DFT results

| Formula | Symmetry | Case | Theory | Remark | Result | experimental value |
|---|---|---|---|---|---|---|
| CuV$_4$O$_{11}$ | Cm | - | r²SCAN+U+rVV10 | the magnetic order is undecided | largest local moment 0.72 μ_B; magnetic polarization J 0.06 T; energy gain of the FM state over the most stable alternative spin configuration 0.0 meV per magnetic atom | - |
| Li$_3$GaGeO$_5$ | Pna2$_1$ | - | r²SCAN | - | rigidity modulus 47 GPa; modulus of elasticity in tension 119 GPa | - |
| HfTi2AlN | Cmcm | (010) surface | learned potential, on a structure that it relaxed and DFT didn't | - | ML-potential ΔE$_{ads}$(CO) on the ML-relaxed, not DFT-relaxed, structure -2.86 eV | - |
| Cd$_4$ZnS$_5$ (130) | I$\bar{4}$ | - | r²SCAN | - | surface formation energy 0.6 J/m2 | - |
| YAlC | Cmcm | - | rev-vdW-DF2 | - | formation enthalpy -0.5 eV per atom | - |
| olivine-type Mg$_2$GeSe$_4$ | - | - | HSE | - | calculated E$_g$^dir 2.57 eV | band gap 2.02 eV (orthorhombic, single crystal) |
| scheelite LaNbO$_4$ | - | - | HSE | - | calculated E$_g$^dir 5.93 eV; ρ 5.80 g cm⁻³; formation energy with respect to competing phases -84 meV/atom | LaNbO4 (monoclinic fergusonite, C2/c): band gap 4.35 eV (powder, UV-vis diffuse reflectance); LaNbO4 (monoclinic, C2/c): density 5.906 g/cm³ (powder, X-ray density, XRD unit cell) |
| SrSnTeO$_6$ (0001) | P312 | - | r²SCAN | - | surface formation energy 0.9 J/m2 | - |
| LaCrO3 | Pnma | - | r²SCAN+U | - | ρ 6.73 g cm⁻³; formation energy with respect to competing phases -127 meV/atom | density 6.7 g/cm³ |
| Ca2Au6Sb | P-3 | - | r²SCAN | - | calculated E$_{gap}$ 0.0 eV | - |
| CrIr3 | Pm-3m | - | r²SCAN | - | calculated E$_{gap}$ 0.0 eV | - |
| stannite Cu$_2$ZnGeTe$_4$ | - | - | HSE | - | magnetization M 0.0 μB per atom | - |